DFT results

## Fe₃NiO₄ (Pmmm), biaxially strained by +2% in the (001) plane
DFT (PBEsol) results
atomic volume: 9.5 Å3/atom

## CsCl-type LaAg
PBEsol+U results
atomic volume: 26.4 Å3/atom
measured: volume 26.58 Å³/atom (diffraction)

## ordered In₀.₆Al₀.₄P (R3m), uniaxial strain ∥ [0001]: +2.4%
MACE-MPA-0 (machine-learned potential) results
atomic volume: 24.4 Å3/atom

## SiC (Cm)
GFN1-xTB (tight binding) results
atomic volume: 11.9 Å3/atom
measured: SiC (R3m): volume 10.33 Å³/atom (diffraction)